Calculations on SrAgSi3 [I4mm] with PET-MAD-S 1.6 (machine-learned potential) yield a B_0 of 73 GPa. With MACE-MPA-0+D3(BJ) (machine-learned potential), we obtain for ordered In0.75Ga0.25Se [P3m1, #156] a B_0 of 31 GPa. Calculations on GeScBiTe4 [Cmme] with DFT (PBEsol) yield a B_0 of 47 GPa. With DFT (r2SCAN), we obtain for perovskite potassium magnesium trifluoride a B_0 of 81 GPa. Experiment gives KMgF3 (Pm-3m) a bulk modulus of 71.2 GPa (cubic perovskite, high-pressure synchrotron powder x-ray diffraction).